| Formula | Symmetry | Case | observed | Theory | Atomic volume [Å³/atom] |
|---|---|---|---|---|---|
| purple plague (AuAl2) | - | - | volume 18.00 Å³/atom (diffraction) | DFT (PBE) | 18.5 |
| TaSiC2 | P-4m2 | - | - | SevenNet-0 (machine-learned potential) | 12.3 |
| Al3PSb2 | P3m1 | - | - | DFT (PBEsol) | 26.2 |
| CdInMg6 | P-6m2 | - | - | DFT (PBEsol) | 21.6 |
| ordered In0.25Ga0.75Sb | P-4m2 | - | - | DFT (PBEsol) | 30.1 |
| rock-salt ScSe | Fm-3m | - | volume 20.09 Å³/atom (diffraction) | DFT (r2SCAN) | 20.3 |
| zinc-blende cadmium(II) sulfide | F-43m | +2.4% equibiaxial strain in (001) | unstrained CdS (F-43m): volume 24.81 Å³/atom (diffraction) | PET-OMAD-S (machine-learned potential) | 25.0 |
| N3TiZr2 | P-3m1 | - | - | DFT (PBEsol) | 11.0 |